First-principles data

formula & symmetry & system & theory & atomic volume [Å³/atom] & expt. \\
\hline
Be2Zn3S3Te2 & R3m & - & PET-MAD-S 1.6 (machine-learned potential) & 20.8 & - \\
Ti-Au compound Ti$_2$Au$_3$ & C2/m, No. 12 & - & PBEsol & 16.4 & - \\
Hf-Ti-Sn compound HfTiSn & I4mm, No. 107 & - & optB88-vdW & 20.6 & - \\
titanium molybdenum hafnium carbide TiMoHfC$_3$ & P3m1, No. 156 & - & MS-B86bl & 13.7 & - \\
Co3CuAl2 & P4mm & -1.5% biaxial strain in the (001) plane & r2SCAN & 11.5 & - \\
La$_2$Zn$_2$Al$_4$SiGe & Amm2, No. 38 & - & optB86b-vdW & 19.7 & - \\
Ti-Pt compound TiPt$_4$ & I4/m, No. 87 & - & PBEsol & 14.9 & - \\
rock-salt BaO & Fm-3m & +2.4% uniaxial strain along [001] & rev-vdW-DF2 & 22.3 & - \\
NaLiCuPS$_4$ & I$\bar{4}$, No. 82 & -1.6% biaxial strain in the (001) plane & r2SCAN+D3(BJ) & 19.0 & - \\
magnesium tin nitride MgSnN$_2$ & I$\bar{4}$2d, No. 122 & - & HSE06 & 13.9 & - \\
tantalum tungsten vanadium sulfide TaWV$_2$S$_8$ & Pmm2, No. 25 & - & HSE06+D3(BJ) & 17.0 & - \\
scandium gallium nitride ScGaN$_2$ & C2/m, No. 12 & - & r2SCAN & 10.5 & - \\
barium iron hydride Ba$_2$FeH$_6$ & Fm$\bar{3}$m, No. 225 & - & HSE06 & 13.3 & - \\
HP3-SiS$_2$ & - & +0.5% uniaxial strain along [100] & PET-OMat-S (machine-learned potential) & 23.4 & unstrained SiS2 (I-42d): volume = 21.34 Å³/atom (diffraction) \\
lithium titanium nitride Li$_2$TiN$_2$ & P$\bar{3}$m1, No. 164 & - & PBEsol & 8.7 & - \\
titanium oxide Ti$_6$O & P$\bar{3}$1m, No. 162 & - & BEEF-vdW & 15.4 & volume = 15.43 Å³/atom (diffraction) \\
lanthanum aluminum silicide LaAl$_2$Si$_2$ & P$\bar{3}$m1, No. 164 & +2% biaxial strain in the (0001) plane & HISS & 22.1 & - \\
Sr-Ni-In compound SrNiIn$_3$ & Fmm2, No. 42 & - & r2SCAN & 24.4 & - \\
Si$_2$SnGe & Cc, No. 9 & -2% uniaxial strain along [001] & r2SCAN & 23.7 & - \\
W-Al compound WAl & P4/nmm, No. 129 & - & PET-OMAD-S (machine-learned potential) & 15.2 & - \\
AgCuCdSnSe$_4$ & I$\bar{4}$, No. 82 & - & PBEsol & 25.5 & - \\
SO$_3$ & P2$_1$/c, No. 14 & - & HSE06+D3(BJ) & 13.3 & volume = 13.78 Å³/atom (diffraction) \\
SrNa$_2$SiSSe$_3$ & Cm, No. 8 & - & PBEsol & 23.7 & - \\
wurtzite SiGe & P6$_3$mc, No. 186 & at 2 GPa & MS0 & 20.7 & - \\